formula  space group  functional  remark  volume [Å³ per atom]  experiment
CsCu2I3  Cmcm, orthorhombic  LDA  -  31.2  volume 35.30 Å³/atom (diffraction)
rutile MnF2  P42/mnm  LDA  -  12.2  volume 13.10 Å³/atom (diffraction)
Eu2ZnGe2OS6  P-42_1m, tetragonal  RPBE  -  24.1  -
Pb7O4(BO3)Br3  C2/c, monoclinic  MS2  -  21.3  volume 21.17 Å³/atom (293 K, diffraction)
L21 Ru2MnGa  -  BLYP  -  14.1  -
UAl3  Pm-3m, cubic  revPBE+D3  -  18.5  volume 19.23 Å³/atom (diffraction)
rock-salt LiF  -  optB88-vdW  -  8.2  volume 8.17 Å³/atom (diffraction)
PbB4O7  Pmn2_1, orthorhombic  r2SCAN+D4  -  8.5  volume 8.58 Å³/atom (293 K, diffraction)
rock-salt InTe  -  HSEsol  -  29.1  volume 29.22 Å³/atom (diffraction)
rhombohedral CsGeBr3  R3m  revPBE  it relaxed far from the starting structure  48.6  -
Ba2BiFeS5  Pnma  PBE0  -  27.3  volume 26.52 Å³/atom (293 K, diffraction)
L12 ThRh3  -  OFR2  -  17.0  volume 18.17 Å³/atom (diffraction)